First-principles data

formula  symmetry  system  theory  volume per atom [A^3/atom]  experiment
GaAl2Ag3Sc3Li3  Imm2  -  r2SCAN  17  -
Si5C  P3m1  +1.6% (0001) biaxial strain  MACE-MPA-0 (machine-learned potential)  17  -
CaSrO2  R-3m  -  PET-OMat-S (machine-learned potential)  16  -
Zn2PbTe3  Imm2  -  PET-OMAD-S+D3(BJ) (machine-learned potential)  32  -
GaAl3S3Se3  R3  -  PBEsol  19  -
PtKRbC2  P3m1  -  LDA  23  -
Sr5SeS3Te  Cm  -  PET-MAD-S 1.6 (machine-learned potential)  30  -
Sc2LaCs3S6  Cm  -  PET-OMat-S (machine-learned potential)  29  -
TaZr2SiC4  P3m1  -1.5% (11-20) biaxial strain  PBEsol  14  -
Bi2Au3KRb2  R-3m  under 2 GPa pressure  MACE-MPA-0 (machine-learned potential)  32  -
BaSr3Ni4Si4  I4mm  at 2 GPa  HSEsol+SOC  22  -
InLi5F8  I-4m2  -  SevenNet-0 (machine-learned potential)  10  -
Pb3Sn2Se2Te3  R3m  -  SG4  30  -
Zn3Sr2BaO6  C2  under 6 GPa pressure  r²SCAN+SOC  15  -
Mg4SeO3  Pm-3m  -  LDA  12  -
Ga6P4AsSb  P3m1  -  GFN1-xTB (tight binding)  24  -
Ga2S2Te  I41md  -  PBEsol  25  -
Ga5PdSc  P4/mmm  -  PBEsol  17  -
MoTe2  Pnnm  -  MACE-MPA-0 (machine-learned potential)  23  MoTe2 (P63/mmc): volume = 24.96 Å³/atom (diffraction)
Mg3STe2  P-3m1  -  vdW-DF-cx  23  -
SnAg2Cu2Sb  P4mm  -  PBEsol  18  -
AlNaP2Se3S3  P1  -  PET-MAD-S 1.6+D3(BJ) (machine-learned potential)  22  -
pyrite-type SiN2  -  -1% uniaxial deformation along [111]  GFN1-xTB (tight binding)  8  -
Ru5Ti  P-62m  -  LAK  14  -
GaTiSb  P4/nmm  -  HSE06  19  -
ZnBaGe  P63/mmc  -  PBEsol  27  volume = 27.68 Å³/atom (diffraction)
PdYLiGe  F-43m  -  PBEsol  17  -
NiNbVO6  P1  -  PBEsol  11  -
PdNiRh4La2B2  I4/mmm  +1.5% uniaxial deformation along [001]  PBEsol  15  -
CsScC2S6  R-3  -  r2SCAN  27  -
CdSn4Te5  I4/m  -  HSE06  31  -
NbHfK2O6  Fm-3m  -  PBEsol  13  -